Simulation summary

1. AlIn<sub>2</sub>O<sub>6</sub>V in R3: r2SCAN formation enthalpy -2.4 eV per atom
2. InS<sub>2</sub>Sc in R-3m: PBEsol formation enthalpy -1.3 eV per atom
3. Co<sub>3</sub>Ga<sub>4</sub>Mn in P4/mmm: PBEsol formation enthalpy -0.3 eV per atom
4. Ag<sub>4</sub>BiSb in F-43m: r2SCAN formation enthalpy 0.1 eV per atom
5. Ta2PtAl3 in R-3m: PBEsol+SOC formation enthalpy -0.6 eV per atom
6. Co<sub>2</sub>FeSi in Pm-3m: PBEsol formation enthalpy -0.4 eV per atom [measured: Co2FeSi (Fm-3m): formation enthalpy -154 kJ/mol (powder, 298 K, high-temperature direct synthesis calorimetry)]
7. Al<sub>4</sub>BaPbSe<sub>4</sub>Te<sub>4</sub> in C222: N12 formation enthalpy -0.7 eV per atom
8. MoPd in Pm-3m: PET-OMAD-S (machine-learned potential) formation enthalpy 0.4 eV per atom
9. Pd2Sn3 in P63/mmc: r2SCAN formation enthalpy -0.4 eV per atom
10. SeO2Cl2 in Fdd2: r2SCAN+rVV10 (remark: doubtful: it includes the strain energy of another functional's geometry) formation enthalpy -0.4 eV per atom
11. Cd<sub>2</sub>Hg<sub>3</sub>S<sub>5</sub> in R3m: vdW-DF (remark: doubtful: it includes the strain energy of another functional's geometry) formation enthalpy -0.5 eV per atom
12. SrCu2S2 in P-3m1: PBEsol formation enthalpy -1.0 eV per atom
13. CoFe<sub>14</sub>Ga in Cmmm: r2SCAN (remark: doubtful: it includes the strain energy of another functional's geometry) formation enthalpy 0.0 eV per atom
14. Ge<sub>4</sub>Nb<sub>2</sub>TiZr<sub>3</sub> in Amm2: PET-MAD-S 1.6 (machine-learned potential) formation enthalpy -0.8 eV per atom
15. Ga<sub>8</sub>Se<sub>3</sub>Te<sub>5</sub> in Pm, ordered, space group Pm, 19% unlike pairs: LDA (remark: doubtful: it includes the strain energy of another functional's geometry) formation enthalpy -0.4 eV per atom
16. BeHg<sub>4</sub>S<sub>5</sub> in P3m1: PET-OMAD-S (machine-learned potential) formation enthalpy -0.3 eV per atom
17. CaCu2Se2 in P-3m1: RPA@r2SCAN formation enthalpy -1.0 eV per atom
18. Pt<sub>2</sub>Si<sub>2</sub>TiW in P2<sub>1</sub>/m: PET-OMat-S (machine-learned potential) formation enthalpy -0.7 eV per atom
19. Ir<sub>3</sub>MoSc<sub>4</sub> in I4/mmm: PBEsol formation enthalpy -0.6 eV per atom
20. Br<sub>6</sub>Li<sub>2</sub>Pt in Fm-3m: SevenNet-0+D3(BJ) (machine-learned potential) formation enthalpy -0.9 eV per atom
21. Cd<sub>5</sub>Se<sub>7</sub>Zn<sub>2</sub> in R3m: LAK (remark: doubtful: it includes the strain energy of another functional's geometry) formation enthalpy -0.8 eV per atom
22. Mg<sub>2</sub>SSe in C2/c: rSCAN (remark: doubtful: it includes the strain energy of another functional's geometry) formation enthalpy -1.6 eV per atom
23. O<sub>8</sub>Ti<sub>3</sub>V in Immm: HSE06 formation enthalpy -3.0 eV per atom
24. Mg<sub>2</sub>S<sub>5</sub>Se<sub>2</sub>Zn<sub>5</sub> in Cm: PET-OMat-S (machine-learned potential) formation enthalpy -0.9 eV per atom
25. BaTlO6I in P312: PBEsol formation enthalpy -1.3 eV per atom
26. GeHfN<sub>8</sub>Si<sub>4</sub> in Pm: WC (remark: doubtful: it includes the strain energy of another functional's geometry) formation enthalpy -1.1 eV per atom
27. NiTlSe in C2/m: OFR2 (remark: doubtful: it includes the strain energy of another functional's geometry) formation enthalpy -0.2 eV per atom
28. C<sub>3</sub>NV<sub>2</sub>Zr<sub>2</sub> in R-3m: r2SCAN formation enthalpy -1.0 eV per atom
29. Mo<sub>2</sub>S<sub>4</sub>SnTe<sub>2</sub> in Cm: r2SCAN (remark: doubtful: it includes the strain energy of another functional's geometry) formation enthalpy -0.5 eV per atom
30. VMo3SSe7 in Pm: LDA (remark: doubtful: it includes the strain energy of another functional's geometry) formation enthalpy -0.7 eV per atom
31. CaGeMg in P-62m: r2SCAN+D3(BJ) formation enthalpy -0.7 eV per atom
32. AgGaSTe in I2<sub>1</sub>2<sub>1</sub>2<sub>1</sub>: LDA (remark: doubtful: it includes the strain energy of another functional's geometry) formation enthalpy -0.3 eV per atom